## Cl8 Hg1 I2 (C2/c)
r²SCAN+rVV10 results
electric field gradient (EFG) V_zz at iodine nuclei: -180 ×10²¹ V/m²
asymmetry parameter η of the I EFG tensor: 0.01
I NQCC (absolute value): 2995 MHz
highest I NQR frequency: 899 MHz

## Ac3 Cs4 O8 Y1 (R-3m)
DFT-r2SCAN results
electric field gradient (EFG) V_zz at yttrium nuclei: 7.32 ×10²¹ V/m²
asymmetry parameter η of the Y EFG tensor: 0.00
electric field gradient (EFG) V_zz at actinium nuclei: 53.9 ×10²¹ V/m²
asymmetry parameter η of the Ac EFG tensor: 0.33

## Ga1 In1 Ni1 O4 (Imma)
r²SCAN+U results
Ni 3d PDOS per atom integrated over occupied states: 8.2
Ni 3d-band center vs. VBM (occupied states): -2.69 eV
In 5s PDOS per atom integrated over occupied states: 0.5
In 5s-band center vs. VBM (occupied states): -5.54 eV
In 5p PDOS per atom integrated over occupied states: 0.7
In 5p-band center vs. VBM (occupied states): -4.06 eV

## Cr3 O12 Tl2 (Pbcn)
DFT-r2SCAN results
distance to the convex hull: 15 meV/atom
crystal binding energy relative to isolated atoms: 4.32 eV per atom
calculated density: 5.06 g/cm3
ΔH_f (incl. SOC): -1.440 eV per atom

## C22H24La2O16 (P-1)
r²SCAN+rVV10 results
shear modulus μ: 6.5 GPa
Young's modulus of elasticity: 17.4 GPa
Poisson's coefficient ν: 0.35
calculated density: 2.07 g/cm3
bulk modulus of elasticity: 15.6 GPa
universal anisotropy index A^U: 18

## Ag2 Ba1 Mn1 O8 V2 (P-3)
r²SCAN+U results
V/N: 13.9 Å³ per atom
experiment: volume 13.95 Å³/atom (diffraction)

## Ag5 Pd4 Pt1 (P-1)
DFT-r2SCAN results
resistivity × MFP, worst axis: 18.1 ×10⁻¹⁶ Ω m²

## BaNiZn2 (Cmcm)
DFT-r2SCAN results
⟨q_Bader⟩(Ba): 1.11 e
⟨q_Bader⟩(Ni): -0.60 e
⟨q_Bader⟩(Zn): -0.25 e

## CuMnTe3 (P-1)
r²SCAN+rVV10 results
ΔH_f: -0.24 eV per atom

## Ag2 In1 Sr2 (C2/m)
DFT-r2SCAN results
⟨q_Bader⟩(Sr): 1.32 e
⟨q_Bader⟩(Ag): -1.11 e
⟨q_Bader⟩(In): -0.42 e

## Mo4 Nb3 Ti2 (P-3m1)
DFT-r2SCAN results
⟨q_Bader⟩(Ti): 1.15 e
⟨q_Bader⟩(Nb): 0.30 e
⟨q_Bader⟩(Mo): -0.80 e

## Ag3 Fe1 O4 (I-42m)
DFT-r2SCAN results
average spin moment per Fe atom including induced moments: 2.99 μB

## C6H6CdN4 (P-1)
r²SCAN+rVV10 shifted to the HSE06 gap results
n at 589 nm along the indicatrix axis 57° from the crystallographic c axis: 1.62
n at 589 nm along the indicatrix axis 51° from the crystallographic c axis: 1.65
RI at 589 nm (vibration direction 35° from b): 1.71

## Ba8Ir2Au (C2/m)
DFT-r2SCAN results
ΔH_f: -0.26 eV per atom

## Al6 Nb1 W1 (P4/mmm)
DFT-r2SCAN results
⟨q_Bader⟩(Nb): -0.64 e
⟨q_Bader⟩(W): -3.71 e
⟨q_Bader⟩(Al): 0.73 e

## Ag1 Ca2 Ge3 (Fddd)
DFT-r2SCAN results
electric field gradient (EFG) V_zz at silver nuclei: 12.0 ×10²¹ V/m²
asymmetry parameter η of the Ag EFG tensor: 0.01